Calculations on Pb2MnCdO4 (space group P4/mmm) with DFT (PBE) yield a volume of 16.5 Å³ per atom. With DFT (r2SCAN), we obtain for galena (lead(II) sulfide) (space group Fm-3m) a volume of 26.4 Å³ per atom. In experiments on it, the volume is 25.91 Å³/atom (150 K, diffraction). With SevenNet-0 (machine-learned potential), we obtain for cubic STO (space group Pm-3m) (-1.2% [111] uniaxial strain) a volume of 12.2 Å³ per atom. When unstrained SrTiO3 (Pm-3m) is measured, the volume is 11.91 Å³/atom (diffraction). Calculations on tellurium-I (-1% (0001) biaxial strain) with PBEsol+D3(BJ) yield a volume of 30.8 Å³ per atom. In the lab, unstrained Te (P3121) shows a volume of 33.99 Å³/atom (diffraction). With PET-OMat-S (machine-learned potential), we obtain for NiMgZn2 (space group P4/mmm) a volume of 14.6 Å³ per atom. Calculations on MoW3S4Se4 (space group Cm) (+1.6% (100) biaxial strain) with GFN1-xTB (tight binding) yield a volume of 18.5 Å³ per atom. Calculations on AuAg3In (space group R3m) (+1.5% biaxial strain in the (0001) plane) with DFT (r2SCAN) yield a volume of 18.9 Å³ per atom. Calculations on SnCdMg6 (space group P4/mmm) with DFT (PBE) yield a volume of 22.4 Å³ per atom. With EAM (force field), we obtain for TaMo (space group R-3m) (+1.5% biaxial strain in the (0001) plane) a volume of 16.9 Å³ per atom. Calculations on In2ScP2As (space group P-6m2) with DFT (LDA) yield a volume of 26.3 Å³ per atom. Calculations on ordered Zr0.5Ti0.5O2 (space group P21/m) with CHGNet 0.3.0 (machine-learned potential) (remark: doubtful: the cell's symmetry or starting geometry may have kept it from a lower structure) yield a volume of 12.2 Å³ per atom. Calculations on ordered GeTe0.5Se0.5 (space group Pmc21) (+1.2% (001) biaxial strain) with rVV10 yield a volume of 28.2 Å³ per atom. Calculations on Ga2B3N3P2 (space group Cm) with DFT (PBE) yield a volume of 10.5 Å³ per atom. With DFT (PBE), we obtain for Zn4Te3Se (space group Pm-3m) a volume of 23.2 Å³ per atom. Calculations on Al3B5N8 (space group Imm2) (at 3 GPa) with PBE+D3(BJ) yield a volume of 8.6 Å³ per atom. Calculations on NiPdGeSi (space group Pm) (-3% [100] uniaxial strain) with PET-OMat-S (machine-learned potential) yield a volume of 14.4 Å³ per atom. Calculations on Hf3Mo2CrN6 (space group P3m1) (-2% uniaxial strain along [11-20]) with DFT (PBEsol) (remark: not the ground state) yield a volume of 10.4 Å³ per atom. Calculations on NiCoV6 (space group Pm-3) with MACE-MPA-0 (machine-learned potential) yield a volume of 12.5 Å³ per atom. Calculations on CdZnS2 (space group P3m1) (+2% uniaxial strain along [0001]) with PET-OMAD-S (machine-learned potential) yield a volume of 22.1 Å³ per atom. With rev-vdW-DF2, we obtain for PbSnZnTe3 (space group P3m1) a volume of 30.2 Å³ per atom. Calculations on PtSnS2Se2 (space group P2/m) with rev-vdW-DF2 yield a volume of 22.6 Å³ per atom. With SevenNet-l3i5 (machine-learned potential), we obtain for yttrium tantalate (space group P-4m2) a volume of 11.6 Å³ per atom. Experimentally, YTaO4 (P2/c) has a volume of 12.22 Å³/atom (diffraction). Calculations on CaSn2O3 (space group P4/nmm) with rev-vdW-DF2 yield a volume of 16.9 Å³ per atom. With spline MEAM (force field), we obtain for R8 silicon (space group R-3) (remark: doubtful: this method may have relaxed the cell to another structure than the given one) a volume of 17.0 Å³ per atom. Experimentally, Si (Fd-3m) has a volume of 20.02 Å³/atom (300 K, diffraction).